Co3Nb(0001) surface (P6_3/mmc), 4.1 Å thick film by GGA-PBE -> density of states within about 0.2 eV of the Fermi level 1.964 states/eV per atom
MoO3, P substituting for O (site 1 of 3) in a sheet, 8.33% P by GGA-PBEsol (remark: doubtful) -> electron affinity 6.95 eV
Ga3P2As (Cm), neutral Ga-on-As antisite (site 1 of 2), 36-atom cell, from the pure elements by r²SCAN -> defect formation energy 2.57 eV
rock-salt YBi (Fm-3m), (110) surface, 8.8 Å film by r²SCAN -> density of states within about 0.2 eV of the Fermi level 0.143 states/eV per atom
Si2CGe (P3m1) by GGA-PBE -> density of states within about 0.2 eV of the Fermi level 0.250 states/eV per atom, mean Fermi velocity 5.652 10⁵ m/s
KCsF2(110) surface (P4/mmm), 8.6 Å thick film by r²SCAN -> calculated band gap 5.17 eV
ZrHfN2(10-10) surface (R-3m), 5.5 Å thick film by r²SCAN -> work function 3.88 eV
Ga4N3P (P3m1), neutral nitrogen vacancy (VN) (site 2 of 3), 32-atom host supercell by r²SCAN -> density of states within about 0.4 eV of the Fermi level 0.107 states/eV per atom
Ca5Sr (C2/m), barium on the strontium site (BaSr), sublattice concentration 1/6 by r²SCAN -> density of states within about 0.4 eV of the Fermi level 1.111 states/eV per atom
L10 FeNi(110) surface, 7.0 Å thick film by GGA-PBEsol -> net moment 1.72 μB per atom
InBiS3(010) surface (P2_1/m), 7.7 Å thick film by HSE06@PBE -> calculated band gap 2.49 eV [experiment: InBiS3 (Pnma): band gap = 1.3 eV (film, 500 nm, optical absorption)]
scacchite (MnCl2) (R-3m) by LDA (remark: not the ground state) -> largest spin moment on one atom 4.300 μB
Bi2O3 (P-42_1c) by GGA-PBEsol -> volume 16.8 Å³ per atom [experiment: volume = 16.88 Å³/atom (diffraction)]
CuY (Pm-3m) by MACE-MPA-0 (machine-learned potential) -> energy of formation -0.24 eV per atom [experiment: formation enthalpy = -39 kJ/mol]
VNb4Ta3C6N2 (Cm) by r2SCAN+SOC (remark: doubtful: it includes the strain energy of another functional's geometry) -> energy of formation -0.52 eV per atom
Zr2CS MAX phase, neutral sulfur vacancy (VS), 32 atoms per supercell, pure elements as reference by GGA-PBE -> defect formation energy 3.99 eV
Cu2Y(100) surface (Imma), 6.4 Å thick film by GGA-PBEsol -> mean distance to the nearest neighbour 2.572 Å, distance between the film's outermost nuclei 4.200 Å, shortest distance between two atoms 2.447 Å
Zn3Mg3TeSe5 (P31m), antimony on the selenium site (SbSe) (next to 1 Mg and 3 Zn), Sb doping level: 20% by HSE -> calculated gap between filled and empty levels 0.000 eV
SnCs2ClI5 (I4mm) by AM05 -> energy of formation -1.09 eV per atom
NbTaAsP(010) surface (Pc), 14.5 Å thick film by GGA-PBE -> surface energy 1.93 J/m²
ScLuY2O6 (R3) by r²SCAN (remark: doubtful: it includes the strain energy of another functional's geometry) -> energy of formation -3.92 eV per atom
Ga2CdPdSr(100) surface (P4/nmm), 4.4 Å thick film by GGA-PBE (remark: doubtful: it includes the strain energy of another functional's geometry) -> surface energy 0.75 J/m²
MoWSe4 (Pmmn) by HSE -> calculated smallest direct gap 1.613 eV [experiment: MoWSe4 (alloy, P63/mmc): smallest direct gap = 1.6 eV (80 K, reflectance)]
CaSrPCl (P4/mmm) by revPBE+D3(BJ) -> hole mass (harmonic mean over directions) 0.199 m_e